crystal, symmetry, case, theory, remark, result, experiment
Ta₂Nb₂CN₃, Cm, -, PET-MAD-S 1.6 (machine-learned potential), -, Hill shear modulus 130.6 GPa; Young's modulus E in the Hill approximation 338.2 GPa; Poisson's ratio (Hill) 0.295; aggregate compressional wave velocity VP 6.278 km/s; polycrystalline shear wave velocity 3.386 km/s; elastic Debye temperature θD 506.5 K, -
rutile niobium(IV) oxide, -, at 12 gigapascals, r2SCAN meta-GGA, -, atomic volume 11.3 A^3/atom, NbO2 (I41/a) at ambient pressure: volume 11.68 Å³/atom (diffraction)
Ti₂SiO₆, C2, -1% uniaxial strain parallel to [001], DFT (PBEsol), doubtful, hole effective mass (harmonic mean over directions) 2.157 m₀, -
GeSi2O6, C222, at 3 GPa, DFT (PBEsol), -, a 5.102 Å; b-axis lattice constant 8.920 Å; unit-cell parameter c 5.639 Å; crystal density 2.909 g/cm^3; mean nearest-neighbour distance 1.621 Å, -
indium(II) sulfide, -, 2D sheet, PET-OMat-S (machine-learned potential), without LO-TO splitting, maximum zone-center phonon frequency (no LO-TO splitting) 274 1/cm, -
AlB2-type ZrB2, P6/mmm, -2.4% biaxial strain in the (0001) plane, DFT (PBE), -, computed bandgap 0.00 eV, -
Rb2CsScF6, I4/m, -1.2% biaxial strain in the (110) plane, DFT (PBEsol), doubtful, hole effective mass (harmonic mean over directions) 3.506 m₀, -
zincblende cadmium monosulfide, -, under biaxial strain of +3% in the (001) plane, Stillinger-Weber (force field), -, energy difference ΔE with respect to the unstrained lattice 15.65 meV atom⁻¹; average in-plane stress (tensile positive) 3.231 GPa, -
Ti4O5, I4/m, at 6 GPa, DFT (PBE), -, ΔV/V0 -2.713 %, -
TaVN₂, P6̄m2, at 3 gigapascals, DFT (PBEsol), -, atomic volume 9.5 A^3/atom, -
Ti₃CN₂, P3̄m1, -, GFN1-xTB (tight binding), -, bulk modulus K 245 GPa, -
HfWS₂Se₂, P3m1, -, r2SCAN meta-GGA, -, electronic density of states near the Fermi level (within about 0.4 eV) 0.129 states/eV per atom, -
SnGeS2, Pmn21, on the lattice of SnGeSe2, rev-vdW-DF2, -, mean nearest-neighbour distance 2.540 Å; average distance from the S site to its 3 nearest neighbors 2.601 Å, -
BAl₃N₄, C2/m, -, GLLB-SC, -, conduction-band effective mass 1.01 m₀, -
Fe2P-type barium dichloride, -, -0.5% uniaxial strain parallel to [112̄0], SevenNet-l3i5+D3(BJ) (machine-learned potential), without LO-TO splitting, maximum zone-center phonon frequency (no LO-TO splitting) 219 1/cm, -
Cr3GaO, Pm-3m, -, DFT (PBEsol), -, atomic volume 10.8 A^3/atom, -
Fe2CoZn, P4/mmm, -, DFT (PBE), -, crystal density 8.172 g/cm^3; mean nearest-neighbour distance 2.559 Å; a 3.619 Å; unit-cell parameter c 3.661 Å; average distance from the Zn site to its 12 nearest neighbors 2.569 Å, -
magnesium titanium trioxide, I4/mcm, -, DFT-LDA, doubtful, conduction-band effective mass 0.75 m₀, -
NaMgSb, P4/nmm, -, DFT (PBE), -, Hill shear modulus 15.64 GPa; Young's modulus E in the Hill approximation 39.38 GPa; elastic stiffness c11 62.06 GPa; elastic stiffness c12 5.98 GPa; elastic stiffness c13 14.79 GPa, -
Li₂AgIn, F4̄3m, -, PET-OMAD-S (machine-learned potential), -, formation enthalpy -0.31 eV/atom, -
β-quartz GeO2, P6222, at 12 GPa, DFT (PBEsol), -, a 4.895 Å; crystal density 4.071 g/cm^3; ΔV/V0 -13.40 %, GeO2 (amorphous) at ambient pressure: density 3600 kg/m³
Hf₉Zr, P6̄m2, -, r2SCAN meta-GGA, -, electronic density of states near the Fermi level (within about 0.2 eV) 0.630 states/eV per atom, -
Li₂Mn₃C₂, Pbam, -, DFT (PBE), -, magnetic moment 0.56 Bohr magnetons per atom, -
WMoO₆, Amm2, "uniaxially strained by +3% along [010], zero transverse strain", DFT-LDA, -, energy difference ΔE with respect to the unstrained lattice 8.461 meV atom⁻¹; uniaxial stress σ (positive in tension) 6.281 GPa, -